Calculated properties

At the r²SCAN+SOC level, the (110) face of Ca3Pd2Ag (P4/mmm) (film thickness 5.0 Å) shows a density of states within about 0.2 eV of the Fermi level of 0.405 states/eV per atom.

At the DFT-r2SCAN level, the (101) face of Sc4TiIr5 (P4/mmm) (film thickness 12.2 Å) shows a density of states within about 0.2 eV of the Fermi level of 0.514 states/eV per atom.

According to DFT-r2SCAN, the (110) face of RhAl8 (I4/mmm) (film thickness 11.9 Å) has a work function of 4.65 eV.

As measured, undoped Ga2O3 (C2/m) has a band gap of 4.87 eV (single crystal). At the DD-PBE0 level, a substitutional Al impurity at the Ga site (AlGa) (6-fold site) in Ga2O3 (P6_3/mmc) (1 out of 16) shows a calculated widest gap near the Fermi level of 4.486 eV and a calculated gap between filled and empty levels of 4.486 eV.

According to PBEsol+DMFT, NiCr2TiO6 (R3) has a largest lasting moment of a d shell in the paramagnet of 2.910 μB and a largest instantaneous moment of a d shell of 3.057 μB.

At the DFT-HSE06 level, the (010) face of ordered Mg0.5Zn0.5S (Pnma) (film thickness 3.7 Å) (remark: doubtful: the cells may differ in a second way, such as a distortion that only some of them made, so their differences needn't come from the stated change) shows a surface energy of 0.38 J/m2.

According to rev-vdW-DF2, the (11-20) face of BaYZn2Ge2 (P-3m1) (film thickness 4.2 Å) (remark: doubtful: it includes the strain energy of another functional's geometry) has a surface energy of 1.01 J/m2.

According to PET-OMAD-S (machine-learned potential), VRuAg2 (P4/nmm) has an energy of formation of -0.03 eV/atom.

At the DFT-HSE06 level, a neutral Ba self-interstitial (Ba(i)) in NaBa4CuC2O10 (I-42m) (36-atom simulation cell, with respect to the elemental phases) shows a defect formation energy of 2.18 eV.

At the DFT-HSE06 level, the neutral Se vacancy (VSe) (next to 1 Mn and 2 Pt) in a sheet of MnPt2Se6 (27 atoms per supercell) shows a calculated widest gap near the Fermi level of 0.411 eV and a largest spin moment on one atom of 4.049 μB.

At the DFT-r2SCAN level, a substitutional Nb impurity at the Ti site (NbTi) in Ti2GaN (P6_3/mmc) (1 out of 16) shows a density of states within about 0.4 eV of the Fermi level of 0.415 states/eV per atom.

At the MACE-MPA-0 (machine-learned potential) level, Cu substituting for Ga in La2Au4GaGe3 (P-4m2) (1 in 4) shows a substitution energy of 0.64 eV.

When bulk HfS0.5Se1.5 (alloy, P-3m1) is measured, the band gap is 1.35 eV (300 K, optical absorption edge). According to GLLB-SC, an ultrathin sheet of ordered HfS0.5Se1.5 (Pmn2_1) (1 layer thick) has a calculated band gap of 1.44 eV.

At the DFT-r2SCAN level, Ta5W (Cmmm) shows a lattice constant a of 4.635 Å, a lattice constant b of 13.99 Å, a lattice constant c of 3.265 Å, a density of 17.08 g/cm³, a mean distance to the nearest neighbour of 2.810 Å and a shortest distance between two atoms of 2.784 Å.

According to DFT-r2SCAN, the neutral Si vacancy (VSi) (4-fold site) in YNi3Si3 (I4/mmm) (28 atoms per supercell) has a mean outward shift of the defect site's first shell of neighbours of -0.111 Å and a largest shift of a host atom of 0.111 Å.

At the DFT-PBEsol level, the (100) face of Fe2PdAl2B2 (Cmmm) (film thickness 4.3 Å) shows a density of states within about 0.2 eV of the Fermi level of 0.678 states/eV per atom, a spin polarisation near the Fermi level of -23.86 % and a largest spin moment on one atom of 1.211 μB.

According to DFT-r2SCAN, a substitutional Sc impurity at the Sr site (ScSr) in SrWO4 (C2/c) (1 out of 4) has a net spin moment of the cell of 1 μB.

According to DFT-r2SCAN, a neutral Zr vacancy (6-fold site) in Zr10AlSnSb4 (C2) (32-atom cell, from the pure elements) has a defect formation energy of 1.63 eV.

According to DFT-r2SCAN, YZr5N6 (C2/m) has a shortest distance between two atoms of 2.266 Å.

At the DFT-HSE06 level, BaOsBiO6 (P312) shows a density of states within about 0.4 eV of the Fermi level of 0.193 states/eV per atom, a spin polarisation near the Fermi level of 98.39 % and a largest spin moment on one atom of 0.709 μB.

According to r²SCAN+rVV10, W substituting for Cu (site 1 of 2) in BaCu3O4 (Cmmm) (1 in 12) has a calculated gap between filled and empty levels of 0.000 eV.

According to MS1, the (11-20) surface of RbSnInCl6 (P312) (7.0 Å film) has an ionization energy of 6.97 eV.

According to DFT-r2SCAN, the (100) face of YVGe (P4/nmm) (film thickness 7.7 Å) (remark: doubtful) has a net moment of 0.04 μB/atom.

At the DFT-r2SCAN level, W4Mn3Cr5Ge2Si2 (Fmm2) shows a density of states within about 0.4 eV of the Fermi level of 0.622 states/eV per atom, a spin polarisation near the Fermi level of 3.02 %, a largest spin moment on one atom of 2.795 μB and an energy of mixing from W2Mn4GeSi and W2Cr4GeSi in the P4/mmm structure of -5.189 meV/atom.

According to r²SCAN+rVV10, a substitutional Pb impurity at the Tl site (PbTl) in Tl2PdCl3Br (Amm2) (1 out of 8) has a substitution energy of 0.05 eV.

At the DFT-r2SCAN level, a substitutional Sb impurity at the Ta site (SbTa) in Ta4N5 (I4/m) (dopant: Sb, 25%) shows a density of states within about 0.4 eV of the Fermi level of 0.232 states/eV per atom.

According to DFT-PBEsol, a neutral F self-interstitial (F(i)) in Cs2TcF6 (P-3m1) (27-atom simulation cell, with respect to the elemental phases) has a defect formation energy of -2.12 eV.

According to DFT-PBEsol, a substitutional La impurity at the Sr site (LaSr) in tetragonal Sr2CoMoO6 (1 out of 6) (remark: not the ground state) has a substitution energy of -1.39 eV.

According to rMS-RPBEl, a substitutional Y impurity at the La site (YLa) (next to 3 S and 3 Se) in La8AsSe4S3 (R-3m) (1 out of 16) has a substitution energy of 0.49 eV.

At the DFT-r2SCAN level, the neutral Yb vacancy (VYb) in YbAl2Ge2 (P-3m1) (30 atoms per supercell) (remark: doubtful) shows a density of states within about 0.4 eV of the Fermi level of 2.321 states/eV per atom.

According to DFT-r2SCAN, the (100) face of Ba2Y2Bi2S (I4/mmm) (film thickness 12.9 Å) has a work function of 2.61 eV.

According to v2-sregTM, Ti substituting for Ta in TaNi3 (Pm-3n) (1 in 8) has a density of states within about 0.4 eV of the Fermi level of 0.882 states/eV per atom.